DFT results

tetragonal Cu16Cd7ZnO32 (copper cadmium zinc oxide) (No. 82)
functional: r2SCAN+U
theoretical band gap: 0.61 eV

Be35NiSe36 (P1)
functional: HSE
theoretical band gap: 2.14 eV

8H-zinc(II) sulfide (No. 186)
functional: r2SCAN+rVV10
theoretical band gap: 2.71 eV
observed: band gap = 3.83 eV (8H)

orthorhombic HfTaN3 (hafnium tantalum nitride) (No. 62)
functional: HSE
theoretical band gap: 0.53 eV

cubic Sr3Hg3Bi4 intermetallic (No. 220)
functional: r2SCAN+rVV10
remark: without spin-orbit coupling
theoretical band gap: 0.06 eV

monoclinic AsSe2 (No. 5)
functional: r2SCAN+D4
theoretical band gap: 1.23 eV

triclinic Pb2Se5 (lead selenide) (No. 1)
functional: HSE06 with spin-orbit coupling
theoretical band gap: 0.60 eV

tetragonal MnLi2SiS4 (No. 82)
functional: r²SCAN
theoretical band gap: 2.79 eV

double perovskite WCaSr2O6 (No. 14)
functional: DD-RSH-CAM with spin-orbit coupling
theoretical band gap: 5.96 eV
observed: optical gap = 3.6 eV (at room temperature, from the onset of optical absorption)

tetragonal Ga2BeSiN4 (No. 82)
functional: HSE
theoretical band gap: 4.70 eV

monoclinic Al2Ca4Si2O11 (No. 5)
functional: HSE
theoretical band gap: 6.61 eV

orthorhombic Tl2Pd3S4 (thallium palladium sulfide) (No. 69)
functional: HSE06 with spin-orbit coupling
theoretical band gap: 1.12 eV

tetragonal zinc thioaluminate (ZnAl2S4) (No. 82)
functional: HSE
theoretical band gap: 4.27 eV
observed: ZnAl2S4 (Fd-3m): band gap = 3.5 eV (single crystal, 300 K, optical absorption edge)

trigonal CeMg2Rh3 intermetallic (No. 164)
functional: r²SCAN
theoretical band gap: 0.00 eV

Co(ClO4)2 (R-3)
functional: HSE
theoretical band gap: 4.91 eV

triclinic SrNiZr7O16 (strontium nickel zirconium oxide) (No. 1)
functional: r2SCAN0
theoretical band gap: 5.70 eV

CuZn2AlSe4 (I-42m)
functional: HSE
theoretical band gap: 2.30 eV

anti-bixbyite magnesium nitride
functional: DD-RSH-CAM
theoretical band gap: 3.34 eV
observed: band gap = 2.8 eV

rhombohedral Sr24V15O64P (No. 160)
functional: HSE
theoretical band gap: 5.28 eV

trigonal InSiS3 (No. 162)
functional: rev-vdW-DF2
theoretical band gap: 1.09 eV

triclinic Ca13Ir2 intermetallic (No. 2)
functional: r²SCAN
theoretical band gap: 0.00 eV

NaCl (F-43m)
functional: HSE
theoretical band gap: 6.25 eV
observed: NaCl (Fm-3m): optical gap = 7.9 eV (lowest absorption peak)

orthorhombic CaYBiSe4 (calcium yttrium bismuth selenide) (No. 62)
functional: HSE
theoretical band gap: 2.39 eV

orthorhombic Tb2SnS5 (terbium tin sulfide) (No. 55)
functional: r2SCAN+rVV10
remark: 4f levels left out
theoretical band gap: 0.45 eV